{"compound": "SnSr2S4", "space_group": "P21/m, No. 11", "measured": "SnSr2S4 (Ama2): volume 26.61 Å³/atom (diffraction)", "method": "DFT (r2SCAN)", "volume per atom [Å³/atom]": 27.3}
{"compound": "LaLiO2", "space_group": "P21/c, No. 14", "method": "DFT (r2SCAN)", "volume per atom [Å³/atom]": 13.1}